DFT results

r²SCAN predicts that cubic Sc$_{3}$In has a net magnetization of 0.5 μ_B/atom. In experiments on Sc3In (P63/mmc), the net moment is 0.0338 μB/atom (extrapolated to 0 K, by magnetisation measurements).
r²SCAN predicts that Ca$_{2}$Be$_{2}$ZrN$_{4}$ (space group P$\bar{1}$, triclinic) has a net magnetization of 0.0 μ_B/atom.